According to DFT-HSE06, Zn2CdO3 (space group Cmc21) has an E_mix (ref. ZnO and CdO, both P63mc) of 2.487 meV/atom.

At the DFT-PBEsol level, trigonal Mn2CaSb2 (space group P-3m1, trigonal) (remark: not the ground state) shows a unit-cell edge length a of 4.173 Å, a c-axis lattice parameter of 7.601 Å, a density ρ of 5.701 g/cc, an average distance from each atom to its closest neighbor of 2.702 Å and a shortest interatomic distance d_min of 2.594 Å. Measurements on it find a = 4.536, c = 7.493 Å (single crystal, single-crystal XRD).

At the MEAM (force field) level, Ti2Pd3 (space group Cmcm) shows a V/N of 15.3 Å³/atom. Experimentally, Ti2Pd3 (Cmcm) has a volume of 15.33 Å³/atom (diffraction).

At the r2SCAN+SOC level, the (10-10) surface plane of hexagonal CuZr6Te2 (space group P-62m, hexagonal) (film thickness 13.1 Å) shows a N(E) within ~0.2 eV of EF of 1.119 states/eV per atom.

At the DFT-HSE06 level, cubic SrBa4B3N6 (space group Im-3m, cubic) shows a N(E) within ~0.4 eV of EF of 0.389 states/eV per atom.

At the DFT-r2SCAN level, W substituting for Ag (site 2 of 2) in Ag3AsS4 (space group Pmn21) (1 in 12) shows a substitutional energy of -0.53 eV.

At the vdW-DF3-opt2 level, the (100) surface of Rh2Pt5 (space group C2/m) (8.6 Å film) (remark: doubtful: it includes the strain energy of another functional's geometry) shows a surface formation energy of 2.55 J/m^2.

According to DFT-r2SCAN, neutral antisite In on the Sb sublattice (next to 1 Al and 3 In) in triclinic Al3In3P4Sb2 (space group P1, triclinic) (24 atoms per supercell) has a calculated energy separation between the highest filled and lowest empty states of 0.000 eV.

According to r2SCAN+rVV10, Mg3HfZr2Ni3 (space group Amm2) has a N(E) within ~0.4 eV of EF of 0.788 states/eV per atom and an E_mix (ref. MgZrNi and MgHfNi, both P-62m) of 0.153 meV/atom.

At the DFT-r2SCAN level, neutral antisite Ta on the Cr sublattice in tetragonal CrTa3 (space group P4/mmm, tetragonal) (32 atoms per supercell) shows a mean radial shift ⟨Δr⟩ of the defect's first neighbours (negative if inward) of 0.071 Å and a maximum atomic displacement in the host lattice of 0.072 Å.

According to DFT-HSE06, tetragonal SnGaAlMgAs4 (space group I-4, tetragonal) has a V/N of 25.0 Å³/atom.

According to DFT-PBEsol, rhombohedral Sc7Mg7P2Se12 (space group R3, rhombohedral) (near configuration) (remark: doubtful: the reference from which the result counts may be unsound) has a defect pairing energy (negative when pairing is favourable) of -0.007 eV.